Computed values

formula  space group  system  theory  remark  result  experiment
SnSi2  I-4m2  -  HSE06@PBE  -  calculated band gap 0.81 eV  -
ZrSiS (100) surface  P4/nmm  8.8 Å thin film  LDA  -  mean distance to the nearest neighbour 2.530 Å; distance between the film's outermost nuclei 7.151 Å; shortest distance between two atoms 2.442 Å  -
SiSSe  P3m1  -  optB88-vdW  -  volume 20.3 Å³/atom  -
LaYAl2O6  P4/mmm  -  BLYP  doubtful: it includes the strain energy of another functional's geometry  energy of mixing from LaAlO3 and YAlO3 in the Pm-3m structure 5.193 meV/atom  -
PtIn2  Fm-3m  Sb substituting for In, 1 in 16  PBE  -  lattice constant a 6.475 Å; mean distance from the doped site to its 4 nearest neighbours 2.773 Å; change in volume per atom 0.379 %  -
Ni2Cl3Br  C2/m  sheet, 2 layers  PBE  -  electron affinity 5.38 eV  -
ordered In0.5Ga0.5Sb (100) surface  Pmn21  4.5 Å thin film  PBE  -  calculated smallest direct gap 1.236 eV  bulk In0.5Ga0.5Sb (alloy, F-43m): band gap 0.43 eV
CdIn2Se4 (101) surface  I-42m  10.6 Å thin film  PBE  -  mean distance to the nearest neighbour 2.568 Å; distance between the film's outermost nuclei 9.653 Å; shortest distance between two atoms 2.490 Å  -
Fe2VN3  P3m1  Nb replacing vanadium (Nb_{V}), substitution level 1/4  LDA  doubtful  density of states within about 0.4 eV of the Fermi level 0.730 states/eV per atom  -
MgZn2O3  P3m1  -  LDA  -  calculated widest gap near the Fermi level 1.163 eV; calculated gap between filled and empty levels 1.163 eV  MgZn2O3 (alloy, P63mc): band gap 3.99 eV (film, optical transmission)
SbAsP2  P1  sheet, 2 layers  PBE+D3(BJ)  doubtful  electron affinity 3.59 eV  -
VIr3  Pm-3m  neutral Ir-on-V antisite, 32-atom cell  r2SCAN+rVV10  -  density of states within about 0.4 eV of the Fermi level 0.664 states/eV per atom  -